NbMoSe4 (No. 35); hybrid DFT (HSE06) (remark: doubtful: it includes the strain energy of another functional's geometry); enthalpy of formation -0.85 eV atom⁻¹
SnPtNi6 (P4/mmm); DFT (PBEsol); magnetization M 0.23 μ_B/atom
Y2Pt2In (No. 127); SevenNet-l3i5 (machine-learned potential); bulk elastic modulus 95 GPa
Ti2Co3NiSiGe3 (No. 1), ε_[100] = +1%, uniaxial; MACE-MPA-0 (machine-learned potential); strain energy 0.992 meV atom⁻¹; uniaxial normal stress (compression negative) 2.243 GPa
dinickel germanide (No. 194), ε_[11-20] = +0.8%, uniaxial; DFT (PBEsol); calculated energy band gap 0.00 eV
In2Al4As5Bi (No. 156), ε_biax = -1.5% in the (0001) plane; r²SCANh; calculated energy band gap 0.69 eV
Sc2AgZn (Pmma); MACE-MPA-0 (machine-learned potential); bulk elastic modulus 68 GPa
CuGaTi2O6 (R3), -1.2% biaxial strain in the (10-10) plane; DFT (PBEsol) (remark: doubtful); effective mass of electrons 2.54 m_e
Fe2PdB2 (P4/mbm); DFT (PBEsol); near-Fermi-level density of states (DOS, window half-width ≈ 0.2 eV) 0.730 states/eV per atom; spin polarisation near the Fermi level -29.40 %; largest on-site spin moment 1.797 Bohr magnetons; MAE per atom (> 0 for easy axis) -0.116 meV atom⁻¹; MAE per unit volume (positive for easy-axis anisotropy) -1.988 MJ/m³; orbital magnetic moment of the most magnetic element 0.032 Bohr magnetons
In3GaTe4, 2D slab, uniaxial strain ε_xx = -1.5%, x ∥ shortest lattice vector; DFT (r2SCAN) (remark: doubtful); E_vac − E_VBM 5.66 eV
C6H16CoN10O8 (No. 2), ε_biax = +1.2% in the (001) plane; r²SCAN+D3(BJ); volume per atom 8.5 Å³ per atom; vs measured: unstrained C6H16CoN10O8 (P-1): volume = 8.76 Å³/atom (193 K, diffraction)
MnZn12 (No. 204); hybrid DFT (HSE06); calculated energy band gap 0.00 eV
Sr2RhMnN (No. 123); DFT (PBEsol) (remark: without LO-TO splitting); highest-frequency Γ mode without LO–TO splitting 755 cm⁻¹
C4H11NO2 (No. 14); rVV10; lowest optical phonon frequency at Γ (imaginary shown as negative) 54.31 cm⁻¹
TiSnZrS6 (No. 163), at the lattice parameters of TiSnPtS6; r²SCAN+rVV10; calculated lowest direct band-gap energy E_dir 1.041 eV
Mg2ScPd9 (No. 166), at 8 GPa; DFT (r2SCAN); unit cell dimension a 5.082 angstrom; unit cell dimension c 25.98 angstrom; mass density 9.015 g/cm³; mean distance to the closest neighbouring atom 2.651 angstrom; minimum distance from Sc to its nearest neighbors 2.934 angstrom; maximum first-shell bond length around scandium 2.934 angstrom
TiAl3N4 (No. 221), at the lattice parameters of Al3InN4; PBEsol+DMFT; highest long-lived on-site d-electron moment in the paramagnetic (PM) phase 0.246 Bohr magnetons; largest instantaneous d-electron local moment 1.438 Bohr magnetons; mass enhancement factor 1.435
SbN9 (No. 148); DFT-LDA; effective mass of electrons 1.64 m_e
BaCr2O5 (No. 59); DFT (PBEsol); volume per atom 13.8 Å³ per atom
SnGeSi6 (I-4), +2.4% biaxial strain in the (100) plane; DFT (PBEsol); strain energy 10.79 meV atom⁻¹; mean in-plane stress σ_∥ (positive = tensile) 3.230 GPa
Na3CrO4 (No. 121); LAK; magnetization M 0.12 μ_B/atom
TaWSSe3 (No. 164), at 4 GPa; SCAN+rVV10; volume per atom 19.3 Å³ per atom
Hf2RuPdP2 (No. 115); hybrid DFT (HSE06); calculated lowest direct band-gap energy E_dir 1.463 eV; hole effective mass (harmonic mean over directions) 0.566 m_e
Ag2Cr2TiSe6 (P-31m); MACE-MPA-0 (machine-learned potential); volume per atom 21.4 Å³ per atom